Calculated properties

| Formula | Space group | System | Functional | Calculated band gap [eV] | lab value |
|---|---|---|---|---|---|
| Cs2PbSn | C2/c | start: r²SCAN | GW (G0W0 from r²SCAN) | 1.73 | - |
| Ag5Fe3F14 | R-3m | - | HSE06 | 2.60 | - |
| Cs2AgAlAs2 | P4_2/m | - | HSE06 | 1.94 | - |
| BeInAl2SiN5 | P1 | - | HSE06 | 4.56 | - |
| La2HfO4 | Pmm2 | - | r²SCAN | 0.00 | - |
| LiSr3OsO6 | R-3c | - | HSE06 | 2.76 | - |
| Rb2K2ZrPo4 | P4/nmm | - | r²SCAN | 0.00 | - |
| Al2Si | Pmma | - | r²SCAN | 0.00 | - |
| Ga2TaO5 | Cc | no spin | r²SCAN | 2.92 | - |
| ZnMn4S5 | I-4m2 | - | HSE06 | 3.49 | - |
| VPt3 | Pm-3m | - | LDA | 0.00 | - |
| Mo2O3 | Pbcn | - | r²SCAN+U | 3.21 | - |
| Zn2Co3IrS8 | P-43m | - | HSE06 | 1.70 | - |
| Ag2ZnIn | Pmmn | - | HSE06 | 0.00 | - |
| MoAgSbS | P6_3mc | - | HSE06 | 0.63 | - |
| Mo3Fe3CH2 | Fd-3m | - | r²SCAN | 0.00 | - |
| FeNbO4 | C2/m | - | HSE06 | 3.67 | FeNbO4 (alloy, Pbcn): band gap = 2.08 eV (photoelectrochemical spectral response) |
| Cr3BC | Pnma | - | r²SCAN | 0.00 | - |
| (H3O)Fe2O(AsF5)(AsF6)3F2 | C2/m | - | HSE06+D3 | 4.56 | - |
| Rh2Si3Bi | P1 | - | r²SCAN | 0.00 | - |
| MgGa2GeMo2O10 | P2/c | - | r²SCAN | 0.67 | - |
| Fe2HfSe4 | P-3m1 | - | r²SCAN+rVV10 | 0.00 | - |
| MgScHfTiO6 | R3 | - | HSE06 | 2.40 | - |
| TaNbO4 | Pc | - | HSE06 | 1.09 | - |